Simulation summary

According to MACE-MPA-0+D3(BJ) (machine-learned potential), 2H-germanium (remark: without LO-TO splitting) has a top zone-centre optical mode of 285 cm^-1. Experiment gives it a highest zone-centre phonon of 299 cm⁻¹ (4-layer polytype, powder, Raman).
At the PBEsol level, Zr$_4$SiSn (space group I422) (remark: without LO-TO splitting) shows a top zone-centre optical mode of 330 cm^-1.
According to HSE06, Ti$_2$Bi (space group I4/mmm) (+3% equibiaxial strain in (100)) (remark: without LO-TO splitting) has a top zone-centre optical mode of 279 cm^-1.
According to PET-OMat-S (machine-learned potential), Mg$_2$ZnTe$_3$ (space group Cc) (remark: without LO-TO splitting) has a top zone-centre optical mode of 256 cm^-1.
At the HSE06 level, HgZn$_4$Te$_5$ (space group I$\bar{4}$m2) (pressurized to 8 GPa) (remark: without LO-TO splitting) shows a top zone-centre optical mode of 226 cm^-1.
At the HSE06 level, Ti$_5$Si (space group R32) (remark: without LO-TO splitting) shows a top zone-centre optical mode of 396 cm^-1.
At the r²SCAN+D3(BJ) level, Ti$_2$Mo$_2$S$_5$Te$_3$ (space group P3m1) (+1.5% [1$\bar{1}$00] uniaxial strain) (remark: without LO-TO splitting) shows a top zone-centre optical mode of 432 cm^-1.
At the PBEsol level, CuSn2 (space group Fm-3m) (remark: without LO-TO splitting) shows a top zone-centre optical mode of 133 cm^-1.
At the rVV10 level, Ge$_5$SnS$_5$Te (space group P3m1) (-1.2% equibiaxial strain in (0001)) (remark: without LO-TO splitting) shows a top zone-centre optical mode of 289 cm^-1.
At the r2SCAN level, InAl$_5$AsSb$_5$ (space group P3m1) (remark: without LO-TO splitting) shows a top zone-centre optical mode of 360 cm^-1.
According to MACE-MPA-0 (machine-learned potential), CdMnTe2 (space group Pmm2) (remark: not the ground state; without LO-TO splitting) has a top zone-centre optical mode of 177 cm^-1.
At the MACE-MPA-0 (machine-learned potential) level, WRh4 (space group I4/mmm) (remark: without LO-TO splitting) shows a top zone-centre optical mode of 199 cm^-1.
According to PET-OMat-S (machine-learned potential), AuGa$_5$ (space group P$\bar{6}$2m) (remark: without LO-TO splitting) has a top zone-centre optical mode of 142 cm^-1.
At the PBEsol level, TiPdSi (space group F-43m) (remark: without LO-TO splitting) shows a top zone-centre optical mode of 293 cm^-1.
At the HSE06 level, Ba4AgZn (space group P4/mmm) (remark: without LO-TO splitting) shows a top zone-centre optical mode of 98 cm^-1.
At the PBEsol level, Sr2CaTe3 (space group P-3m1) (remark: without LO-TO splitting) shows a top zone-centre optical mode of 198 cm^-1.
According to HSE06, VMnAl$_2$ (space group F$\bar{4}$3m) (-1% [110] uniaxial strain) (remark: without LO-TO splitting) has a top zone-centre optical mode of 436 cm^-1.
At the r2SCAN level, Ta3NbCo4Ge4 (space group P-43m) (+0.5% uniaxial strain along [110]) (remark: without LO-TO splitting) shows a top zone-centre optical mode of 319 cm^-1.
At the PBEsol level, CuIn$_5$ (space group P4/mmm) (remark: without LO-TO splitting) shows a top zone-centre optical mode of 129 cm^-1.
At the PBEsol level, NbPtAl$_2$ (space group P4/mmm) (remark: without LO-TO splitting) shows a top zone-centre optical mode of 342 cm^-1.
According to r2SCAN, Li$_2$HgSiSe$_2$Te$_2$ (space group Fmm2) (+1.2% [010]/[100] shear strain) (remark: without LO-TO splitting) has a top zone-centre optical mode of 403 cm^-1.
At the PET-OMat-S+D3(BJ) (machine-learned potential) level, H$_2$GaBr$_5$ (space group P1) (remark: without LO-TO splitting) shows a top zone-centre optical mode of 2246 cm^-1.
At the PET-MAD-S 1.6 (machine-learned potential) level, bismuth oxysulfide (space group Pnnm) (remark: without LO-TO splitting) shows a top zone-centre optical mode of 536 cm^-1.
According to HSE06, Pb$_3$GeS$_3$Se (space group Pmmm) (remark: without LO-TO splitting) has a top zone-centre optical mode of 204 cm^-1.